Simulation summary

formula & symmetry & theory & volume [Å³ per atom] & lab value \\
\hline
NdMnAsO & P4/nmm & r²SCAN & 18.5 & - \\
monoclinic FeVO$_{3}$ & #14 & r2SCAN+U & 9.8 & - \\
rhombohedral KOsO$_{3}$ & #148 & r²SCAN & 14.8 & - \\
1T-FeTe2 & P-3m1 & r2SCAN+rVV10 & 24.6 & FeTe2 (Pnnm): volume 21.44 Å³/atom (diffraction) \\
rhombohedral Y$_{2}$PtP$_{2}$S & #166 & r2SCAN+rVV10 & 19.2 & - \\
BeAlBO4 & Pnma & r²SCAN & 7.3 & - \\
trigonal Cd$_{6}$TeSe$_{5}$ & #156 & r2SCAN+rVV10 & 29.4 & - \\
orthorhombic CoMnFe$_{2}$V$_{2}$O$_{10}$ & #26 & r2SCAN+U & 12.9 & - \\
orthorhombic Y$_{4}$Co$_{19}$Ir & #44 & r²SCAN & 14.0 & - \\
rhombohedral PdGeAs$_{2}$ & #148 & r2SCAN+rVV10 & 18.7 & - \\
orthorhombic MoCo & #67 & r²SCAN & 13.6 & - \\
monoclinic Mg$_{2}$Ga$_{2}$O$_{3}$ & #8 & r²SCAN & 13.2 & - \\
monoclinic Re$_{2}$RuZn$_{2}$P$_{3}$ & #11 & r2SCAN+rVV10 & 14.7 & - \\
hexagonal TiWFe$_{3}$Be & #186 & PBEsol & 11.5 & - \\
rhombohedral Li$_{2}$Zn$_{3}$P$_{2}$H$_{2}$ & #166 & r²SCAN & 16.9 & - \\
L12 NbRh$_{3}$ & - & r²SCAN & 14.4 & volume 14.34 Å³/atom (diffraction) \\
triclinic BiSc$_{2}$O$_{5}$ & #1 & r2SCAN+rVV10 & 12.8 & - \\
orthorhombic LaScSnO$_{5}$ & #62 & r2SCAN+rVV10 & 14.1 & - \\
triclinic Sr$_{6}$CoRuSi & #2 & r²SCAN & 38.2 & - \\
Cu2Ni3S4 & C2 & r2SCAN+rVV10 & 15.0 & - \\
orthorhombic Si$_{3}$B$_{4}$ & #63 & r²SCAN & 11.9 & - \\
orthorhombic ZrTaOs & #74 & r²SCAN & 18.4 & - \\
triclinic TiSnWO$_{7}$ & #2 & r²SCAN & 11.5 & - \\
rhombohedral Sc$_{3}$WN$_{5}$ & #166 & r²SCAN & 12.7 & - \\